According to PET-MAD-S 1.6+D3(BJ) (machine-learned potential), a sheet of HfSSe has a ΔHf of -1.64 eV atom⁻¹.

At the DFT-PBEsol level, BAlSbAs (Pm) (1 + 1 superlattice) shows a density of 4.749 g cm⁻³, a mean nearest-neighbour (NN) spacing of 2.250 Å, a lattice constant a of 6.517 Å, a unit-cell edge length b of 3.813 Å, a cell length c of 6.599 Å and a β angle of the conventional unit cell of 90.09 °.

At the DFT-PBEsol level, CeHfO4 (P4/nmm, tetragonal) (SL with (m, n) = (2, 2)) shows a density of 8.905 g cm⁻³, a mean nearest-neighbour (NN) spacing of 2.247 Å, a lattice constant a of 3.684 Å, a cell length c of 10.51 Å, a mean Ce–neighbor distance (8 nearest neighbors) of 2.307 Å and a mean Hf–neighbor distance (8 nearest neighbors) of 2.221 Å.

According to DFT (LDA), a sheet of GaSe (two layers, parallel, Se over Se) has a theoretical E_gap of 1.47 eV.

According to DFT (LDA), a sheet of MoSe2 (molybdenum diselenide) (two monolayers stacked with a 180° twist, selenium above selenium) has an EA of 4.12 eV.

At the DFT-PBEsol level, CrMoN2 (P63/mmc, hexagonal) shows a V/N of 8.8 Å3/atom.

At the optB88-vdW level, a sheet of InGaSeTe (bilayer, one layer rotated by 180°, Te at the hollow site) (remark: doubtful) shows a valence band maximum below the vacuum level of 5.82 eV.

At the r2SCAN+D3(BJ) level, a sheet of GaS (two layers, parallel, S over S) shows a valence band maximum below the vacuum level of 6.27 eV.

According to DFT-PBEsol, InAlAs2 (Pmc21, orthorhombic) has a density of 4.782 g cm⁻³, a mean nearest-neighbour (NN) spacing of 2.499 Å, a lattice constant a of 4.143 Å, a unit-cell edge length b of 7.171 Å, a cell length c of 6.816 Å and a mean In–neighbor distance (4 nearest neighbors) of 2.621 Å.

According to DFT (LDA), a sheet of GeSSe (two layers, turned 180°, S over Se) has a theoretical E_gap of 0.00 eV.

At the SevenNet-l3i5+D3(BJ) (machine-learned potential) level, a sheet of SnO2 (tin dioxide) (bilayer, 180° twist, O on top of Sn) shows an interlayer binding energy of the bilayer of 0.317 J m-2.

According to SevenNet-0+D3(BJ) (machine-learned potential), AlInGa2SbAs3 (R3m) (1 + 1 superlattice) has a G_VRH of 18.41 GPa, a Young's modulus (Voigt–Reuss–Hill average) of 49.61 GPa, a C11 of 79.30 GPa, a C12 of 39.37 GPa, a C13 of 38.68 GPa and a C33 of 98.93 GPa.

At the PET-OMAD-S (machine-learned potential) level, Pb2CSi (P-4m2, tetragonal) shows a V/N of 23.6 Å3/atom.

According to MS2, CdMgZn2Se2S2 (P3m1, trigonal) (SL with (m, n) = (2, 2)) (remark: doubtful: it includes the strain energy of another functional's geometry) has a ΔHf of -0.85 eV atom⁻¹.

According to DFT (r2SCAN), Ti2Ga (P63/mmc) has a density of electronic states g(E) within roughly 0.4 eV on either side of the Fermi level of 0.951 states/eV per atom.

At the MACE-MPA-0 (machine-learned potential) level, Si3CSn2 (Cm, monoclinic) shows a θD from the mean sound velocity of 290.1 K.

At the HSE06@PBE level, ZnCdSe2 (P3m1, trigonal) shows a theoretical E_gap of 1.45 eV. When ZnCdSe2 (alloy, F-43m) is measured, the band gap is 2.1 eV (experimental value quoted from Adachi's 2009 compilation).

According to DFT-PBEsol, TaVCo6 (Cmmm, orthorhombic) (SL with (m, n) = (1, 1)) has a mean Ta–neighbor distance (12 nearest neighbors) of 2.528 Å.

According to DFT (LDA), Ga2ScAlAs4 (Pm, monoclinic) (SL with (m, n) = (1, 1)) (remark: doubtful) has a harmonic mean of the directional hole effective masses of 0.106 m0.

At the DFT-PBE level, Li4TiS4 (I-42m, tetragonal) shows a density of 1.800 g cm⁻³, a mean nearest-neighbour (NN) spacing of 2.367 Å, a lattice constant a of 5.893 Å, a cell length c of 10.83 Å and a mean Li–neighbor distance (4 nearest neighbors) of 2.507 Å.

According to DFT-PBEsol, TaV (Cmmm, orthorhombic) (SL with (m, n) = (1, 1)) has a density of electronic states g(E) within roughly 0.4 eV on either side of the Fermi level of 1.541 states/eV per atom, a ħω_p (directional average) of 7.555 eV and a ρ × λ (directional average) of 4.131 10⁻¹⁶ Ω m².

At the r2SCAN+rVV10 level, a sheet of CrSe2 (two layers, parallel, Se over a deeper Se) shows a magnetic moment per atom of 0.76 μB/atom.

According to BLYP, NaAgCl2 (P4/mmm, tetragonal) (SL with (m, n) = (1, 1)) has a bulk modulus B0 of 29 GPa.

At the rSCAN level, A15 trivanadium silicide (remark: doubtful: it includes the strain energy of another functional's geometry) shows a ΔHf of -0.49 eV atom⁻¹. Experiment gives it a formation enthalpy of -37 kcal/mol (A15, 298 K).

At the PBEsol0 level, NaMgSb (P4/nmm, tetragonal) shows a theoretical E_gap of 2.26 eV.

According to DFT-PBEsol, Mn2Fe2CoNi (P4mm, tetragonal) (SL with (m, n) = (2, 2)) has a ΔHf of 0.12 eV atom⁻¹.

At the PET-MAD-S 1.6 (machine-learned potential) level, HfTiWMoSi4 (Pm) (2 + 2 superlattice) (remark: doubtful: it relaxed to a cell whose proportions differ from the given one's by over 8%) shows a bulk modulus B0 of 165 GPa.

At the PBE+D3(BJ) level, VSnSe2S2 (Pm, monoclinic) (SL with (m, n) = (1, 1)) shows a mean Se–neighbor distance (3 nearest neighbors) of 2.627 Å and a mean S–neighbor distance (3 nearest neighbors) of 2.477 Å.

At the DFT-PBEsol level, CoNiTe4 (P-3m1, trigonal) (SL with (m, n) = (1, 1)) shows a ΔHf of -0.26 eV atom⁻¹.

According to hybrid DFT (HSE06), ideal beta-cristobalite GeO2 (Fd-3m) has a theoretical E_gap of 5.18 eV. In experiments on GeO2 (amorphous), the optical gap is 5.63 eV.

At the DFT (LDA) level, a sheet of WO2 (tungsten dioxide) (2L, θ = 0°, O-over-hollow registry) shows an EA of 5.34 eV.

According to hybrid DFT (HSE06), anatase titanium dioxide (I41/amd, tetragonal) has a theoretical E_gap of 3.64 eV. When it is measured, the band gap is 3.3 eV (anatase, approximate value).